Simulation summary

crystal  space group  case  functional  remark  result  experiment
Cu3Mg  No. 221  fixed Cu3Ag cell  optB86b-vdW  doubtful  mean Fermi velocity 10.53 10⁵ m/s  -
NiAgCu2  No. 10  -  SevenNet-0 (machine-learned potential)  -  bulk modulus 131 GPa  -
Fe3Pd3Mn2  No. 47  -  r2SCAN meta-GGA  not the ground state  longest distance from Fe to its first shell of neighbours 2.853 Å  -
LaHfSbO6  No. 149  under biaxial strain of +1% in the (11-20) plane, other dimensions fixed  PBEsol0  -  calculated smallest direct gap 5.783 eV; median energy of the optical transitions 11.29 eV  -
Ca3Sc2O7  I4/mmm  -  SCAN+rVV10  doubtful: the average over energy may be far from the value at the Fermi level itself, and can even change the other way  density of states within about 0.4 eV of the Fermi level 0.828 states/eV per atom  -
Li2MgSi  No. 216  -  DFT (PBEsol)  -  formation energy -0.26 eV per atom  -
Hg4Se3S  Cm  -  r2SCAN+D3(BJ)  -  formation energy -0.21 eV per atom  -
TaIrGe  No. 215  -  PET-MAD-S 1.6 (machine-learned potential)  -  formation energy -0.37 eV per atom  -
MgCu2SnTe4  No. 38  -  r2SCAN meta-GGA  -  density of states within about 0.2 eV of the Fermi level 0.241 states/eV per atom  -
C8H6Te2  No. 14  -  rVV10  doubtful  hole mass (harmonic mean over directions) 1.046 m_e  -
NbAuGa  No. 194  -  PET-MAD-S 1.6 (machine-learned potential)  -  lowest optical phonon at the zone centre (negative if imaginary) 17.44 cm⁻¹  -
C4H8N3O4As  No. 1  -  r2SCAN+D3(BJ)  doubtful  lattice constant b 6.389 Å  -
CsSe3  No. 2  +0.8% uniaxial strain parallel to [001]  r2SCAN meta-GGA  -  mean electron effective mass 1.06 electron masses  -
Ir3Si2  P-3m1  +2% biaxial strain in the (0001) plane  MACE-MPA-0 (machine-learned potential)  -  volume 14.6 Å³ per atom  -
Mg2Cd3ZnO6  P2/m  -1% uniaxial strain along [010]  DFT (PBEsol)  -  volume 11.8 Å³ per atom  -
PbHgSe2  C2/m  -  DFT (PBEsol)  -  density of states within about 0.2 eV of the Fermi level 0.169 states/eV per atom  -
Sc4InSnC2  P-6m2  -  PET-OMAD-S (machine-learned potential)  without LO-TO splitting  highest zone-center phonon frequency 519 cm⁻¹  -
Rh5Co  No. 10  parallel spin configuration  r2SCAN meta-GGA  -  largest spin moment on one atom 2.301 μB  -
ScMgAg2Au3  No. 5  -  HSE12s  -  volume 18.7 Å³ per atom  -
Mn3Sn  No. 194  at 6 gigapascals  DFT (PBEsol)  -  density of states within about 0.2 eV of the Fermi level 1.156 states/eV per atom; spin polarisation near the Fermi level 34.36 %; largest spin moment on one atom 1.596 μB; magnetocrystalline anisotropy (positive for an easy axis) -0.101 meV/atom; magnetocrystalline anisotropy per volume (positive for an easy axis) -1.264 MJ/m³; orbital moment of the most magnetic element 0.018 μB  Mn3Sn (P63/mmc) at ambient pressure: ordered moment = 3 μB (for Mn, by neutron diffraction)
Au3BiTe4  No. 139  -  PET-MAD-S 1.6 (machine-learned potential)  -  elastic constant C44 18.62 GPa; Poisson's ratio (Hill average) 0.319; longitudinal speed of sound in a polycrystal 3.072 km/s; transverse speed of sound in a polycrystal 1.583 km/s; elastic Debye temperature 176.7 K  -
SbSeI  P63mc  -  MACE-MPA-0+D3(BJ) (machine-learned potential)  -  lowest optical phonon at the zone centre (negative if imaginary) 19.04 cm⁻¹  -
Kr (krypton)  No. 225  under biaxial strain of +3% in the (111) plane, other dimensions fixed  rVV10  -  mean electron effective mass 0.44 electron masses  unstrained Kr (solid, Fm-3m): electron mass = 0.5 m_e (from Wannier series of methyl iodide impurity, impurity absorption spectra)
MgCu2In2S5  No. 9  -  PET-OMat-S (machine-learned potential)  -  shear modulus (Hill average) 23.63 GPa; Young's modulus (Hill average) 62.91 GPa; highest zone-centre vibration of the computed cell 362.8 cm⁻¹; energy relative to the Cm order -0.991 meV/atom; Poisson's ratio (Hill average) 0.331; longitudinal speed of sound in a polycrystal 4.785 km/s  -
BiInF6  No. 147  -  optPBE-vdW  doubtful: it includes the strain energy of another functional's geometry  energy relative to the R-3 order 5.293 meV/atom  -
Nb3GaC2  P63/mmc  -  r2SCAN meta-GGA  -  formation energy -0.68 eV per atom  -
GeHfO3  No. 221  -  TM  -  onset of strong absorption (10 per μm) 2.532 eV; reflectance at 589 nm 30.07 %; refractive index at 589 nm 3.406; extinction coefficient at 589 nm 0.263; refractive index at 193 nm 1.388; extinction coefficient at 193 nm 1.490  -
Cd2TaN3  C2/m  -  mBJ  -  calculated smallest direct gap 2.183 eV  -
ErRu2GaC  No. 63  -  HSE12s  -  spin polarisation near the Fermi level -2.77 %; largest spin moment on one atom 3.036 μB  -
Co3CuIn4  No. 156  -  HSE06 hybrid DFT  -  net magnetic moment 0.76 μB per atom  -
Cd5Zn2Se7  R3m  -  Stillinger-Weber (force field)  -  volume 26.1 Å³ per atom  -
Y2GaAl4Si  Amm2  +0.75% biaxial strain in the (001) plane  r2SCAN meta-GGA  -  density of states within about 0.2 eV of the Fermi level 0.227 states/eV per atom; energy relative to the unstrained cell 0.567 meV/atom; mean in-plane stress, positive in tension 0.726 GPa  -